DFT results

At the GGA-PBE level, RbH in Fm-3m (on the lattice of CsH) shows a shear modulus (Hill average) of 5.74 GPa, a Young's modulus (Hill average) of 12.73 GPa, an elastic constant C11 of 10.00 GPa, an elastic constant C12 of 3.15 GPa and an elastic constant C44 of 8.11 GPa. At the DFT-LDA level, Al4AsP3 in Amm2 (biaxial ε∥ = +1%, (001) plane) shows a computed smallest direct gap of 1.300 eV. At the PBE+D3(BJ) level, N2SnZn in P-6m2 shows a formation energy of 0.7 eV/atom. At the r²SCAN level, SnGe2SiO8 in C2/m (+1% biaxial strain in the (001) plane) shows a volume of 10 Å³/atom. At the GGA-PBEsol level, Mg3Na2P2S in P4/mmm (-1.6% biaxial strain in the (001) plane) shows a lattice constant a of 3.785 Å, a lattice constant c of 10.20 Å, a density of 2.418 g/cm³, a mean distance to the nearest neighbour of 2.592 Å, a shortest distance from Na to its first shell of neighbours of 2.677 Å and a longest distance from Na to its first shell of neighbours of 3.280 Å. At the MACE-MPA-0 (machine-learned potential) level, Suzuki-type Cl8MnNa6 (+1.5% uniaxial deformation along [110]) shows an energy relative to the unstrained cell of 0.467 meV/atom and a uniaxial stress, positive in tension of 0.407 GPa. As measured, unstrained Rb2Se (Fm-3m) has a volume of 42.97 Å³/atom (diffraction). According to GGA-PBE, antifluorite Rb2Se (biaxial ε∥ = +1.6%, (110) plane) has a volume of 45 Å³/atom. According to HSE, a sheet of CrOI (remark: not the ground state) has an ionization potential of 5.7 eV. According to GGA-PBEsol, Cd2F6KRb in Fm-3m has an electron effective mass of 0.43 m_e. At the r²SCAN level, NiO in P63mc (on the lattice of ZnO) shows a magnetic moment of 1.0 μB/atom. According to GGA-PBEsol, IIn in Cmcm (+1.6% uniaxial deformation along [010]) has a hole mass (harmonic mean over directions) of 0.195 m_e, an energy relative to the unstrained cell of 0.888 meV/atom and a uniaxial stress, positive in tension of 0.509 GPa. At the PET-OMAD-S+D3(BJ) (machine-learned potential) level, MoS2Te2W in P3m1 (biaxial ε∥ = -3%, (0001) plane) shows a volume of 19 Å³/atom. According to GGA-PBEsol, Ag11CuSn4 in Amm2 (biaxial ε∥ = +1.6%, (001) plane) has a volume of 18 Å³/atom. According to PET-OMAD-S (machine-learned potential), a sheet of MoS2 (+2% uniaxial strain along a shortest lattice vector, other dimensions held) has an energy relative to the unstrained cell of 4.342 meV/atom and a uniaxial stress, positive in tension of 2.438 N/m. According to AM05, GeO8SiZn4 in P3m1 has a volume of 11 Å³/atom. Measurements on Cu2Se (F-43m) find a volume of 16.60 Å³/atom (diffraction). According to DFT-LDA, Cu2Se in Pn-3m has a volume of 22 Å³/atom.